Simulation summary

Formula  Space group  System  Functional  Mean atomic volume [Å³/atom]  experiment
CaSi2  No. 225  -  DFT (PBEsol)  23.0  CaSi2 (P-3m1): volume 22.25 Å³/atom (diffraction)
L12 Ag3Mg  -  -  BLYP  19.2  volume 17.34 Å³/atom (diffraction)
antifluorite Rb2Te  -  -  DFT (r2SCAN)  52.2  -
antifluorite Li2Se  Fm-3m  -1.6% uniaxial strain along [001]  PET-OMAD-S (machine-learned potential)  17.4  unstrained Li2Se (Fm-3m): volume 18.05 Å³/atom (diffraction)
RuCoSi2  No. 123  -  DFT (PBE)  11.8  -
delta-AuSn  P63/mmc  -  RPBE  24.5  volume 22.35 Å³/atom (diffraction)
ordered Hf0.5Zr0.5N  No. 123  -  DFT (PBEsol)  11.6  -
rock-salt TiN  No. 225  under uniaxial strain of +1.6% in the [111] direction  GFN1-xTB (tight binding)  9.2  unstrained TiN (Fm-3m): volume 9.49 Å³/atom (diffraction)
Li2ZrN2  No. 164  under uniaxial strain of -1% in the [11-20] direction  DFT (PBEsol)  9.9  -
RhAl  No. 166  -  DFT (PBE)  13.5  -
zinc-blende ZnTe  -  -  PBE+D3  28.4  volume 28.22 Å³/atom (diffraction)
Au2S  Pn-3m  -  DFT (r2SCAN)  24.5  volume 21.09 Å³/atom (diffraction)
Cd2ZnSe3  I-4m2  -  DFT (LDA)  25.1  -
B1 SrS  -  external pressure of 6 GPa  PET-OMat-S (machine-learned potential)  25.2  SrS (Fm-3m) at ambient pressure: volume 27.27 Å³/atom (diffraction)
wurtzite ZnS  -  -  PW91  20.6  volume 19.81 Å³/atom (diffraction)
TaHfC2  R-3m  -  DFT (PBEsol)  11.5  -
ScY2GaN4  No. 166  -  PET-OMAD-S+D3(BJ) (machine-learned potential)  11.9  -
MgCu2  P6/mmm  -  PET-OMat-S (machine-learned potential)  14.5  MgCu2 (Fd-3m): volume 14.42 Å³/atom (diffraction)
ordered CdTe0.5S0.5  No. 8  -  DFT (PBEsol)  29.2  -
orthorhombic SiS2  No. 72  (100) biaxial strain, ε = +2.4%  DFT (LDA)  23.2  unstrained SiS2 (Ibam): volume 24.96 Å³/atom (diffraction)
In4P3Bi  No. 215  -  PET-OMAD-S (machine-learned potential)  28.1  -
Li2PtGa  F-43m  -  optB88-vdW  14.1  volume 13.97 Å³/atom (diffraction)
Na  No. 229  external pressure of 8 GPa  EAM (force field)  23.1  Na (Im-3m) at ambient pressure: volume 37.98 Å³/atom (78 K, diffraction)
Mg2ZnO3  I4/mmm  +0.75% biaxial strain in the (001) plane  rigid-ion Morse (force field)  9.5  -
hcp Zn  -  (0001) biaxial strain, ε = +2.4%  DFT (r2SCAN)  14.4  unstrained Zn (P63/mmc): volume 15.21 Å³/atom (diffraction)
WMoSi  R3m  -  DFT (PBEsol)  14.8  -
wurtzite CdSe  P63mc  at 1 GPa  rSCAN  28.2  CdSe (P63mc) at ambient pressure: volume 28.05 Å³/atom (diffraction)
TiMoSi  I41md  -  PET-OMat-S (machine-learned potential)  16.3  -
HfNbN2  P-6m2  -  DFT (PBEsol)  10.9  -
SrGa2  P6/mmm  -  DFT (PBEsol)  25.0  -
antifluorite K2Se  -  -  PET-OMAD-S (machine-learned potential)  36.8  volume 37.69 Å³/atom (diffraction)
B2 IrAl  -  -  PW91  13.8  -